Computed values

| formula | space group | system | functional | remark | magnetic moment per atom [μB per atom] | experimental value |
|---|---|---|---|---|---|---|
| Mn4Cu3BaO12 | Im-3, No. 204 | - | PBE+U | - | 0.75 | - |
| Ga2Co6Mn3Ge | P-3m1, No. 164 | - | PBE | - | 1.09 | - |
| Ni6PtFe | Fm-3m, No. 225 | - | r2SCAN | - | 0.98 | - |
| MnCdSe2 | Cm, No. 8 | (010) plane strained biaxially by +0.8% | PBEsol | - | 0.00 | - |
| ZrTi5CrN7 | I4mm, No. 107 | +3.6% [001]/[100] shear strain | r2SCAN | - | 0.17 | - |
| SrMnO3 | Pm-3m | - | r2SCAN | not the ground state | 0.61 | - |
| Al5Eu3Gd2 | Pmmn, No. 59 | - | PBE+U | - | 3.73 | - |
| ZrCrN2 | P4/mmm | +1.5% biaxial strain in the (001) plane | PBEsol | - | 0.72 | - |
| cobalt dibromide | P-3m1, No. 164 | FM | LDA | - | 0.94 | - |
| MnBr2 | C2/m | +4.5% shear strain between [010] and [001] | rev-vdW-DF2 | - | 0.00 | - |
| TiFe2BaO6 | R3, No. 146 | +2% [0001] uniaxial strain, lateral dimensions fixed | HSEsol | - | 0.00 | - |
| CoCuAl | Imma | at 12 GPa | PBE | - | 0.29 | - |
| rock-salt vanadium(II) oxide | Fm-3m, No. 225 | - | RPBE | not the ground state | 1.30 | - |
| VTiO3 | R-3, No. 148 | - | r2SCAN | not the ground state | 0.60 | - |
| VSe2 | - | sheet, -1% uniaxial strain along a shortest lattice vector | optB88-vdW | not the ground state; doubtful | 0.10 | - |
| SrRuO3 | Imma | +1.5% biaxial strain in the (001) plane | HSE03 | - | 0.40 | unstrained SrRuO3 (orthorhombic distorted perovskite (GdFeO3 type), Pnma): saturation moment per atom = 0.28 μB (high-field magnetization) |